## WZrN (Imma)
DFT-PBEsol results
remark: without LO-TO splitting
maximum zone-center phonon frequency (no LO-TO splitting): 590 1/cm

## Ga<sub>7</sub>P<sub>2</sub>Sb<sub>5</sub> (R3m)
DFT-PBEsol results
remark: without LO-TO splitting
maximum zone-center phonon frequency (no LO-TO splitting): 348 1/cm

## ZrSiC<sub>2</sub> (P3m1)
DFT-PBEsol results
remark: without LO-TO splitting
maximum zone-center phonon frequency (no LO-TO splitting): 766 1/cm

## rock-salt CaO (Fm-3m)
DFT-r2SCAN results
remark: without LO-TO splitting
maximum zone-center phonon frequency (no LO-TO splitting): 292 1/cm
lab value: highest zone-centre phonon 295 cm⁻¹ (infrared dielectric response)